formula, space group, theory, K0 [GPa], observed
TiVB2, Amm2, DFT-r2SCAN, 247, -
V2W3Si3C, P63/mcm, DFT-r2SCAN, 247, -
TiMo2C2, R-3m, DFT-r2SCAN, 280, -
barium metatantalate, P4/mmm, DFT-r2SCAN, 213, -
Sc3C4, Immm, DFT-r2SCAN, 139, Sc3C4 (P4/mnc): bulk modulus = 144 GPa
PbSn2O6, P21/c, DFT-r2SCAN, 174, -
CaTi3N4, P63/mmc, DFT-r2SCAN, 239, -
tetragonal germanium phosphide, I4mm, DFT-r2SCAN, 85, -
Ni3MoO6, R3, r²SCAN+U, 172, -
KBe4As3, P4/mmm, DFT-r2SCAN, 49, -
Sr3Pb2Be4Ti4O17, C2, DFT-r2SCAN, 138, -
Sc3Ti4N7, R3, DFT-r2SCAN, 256, -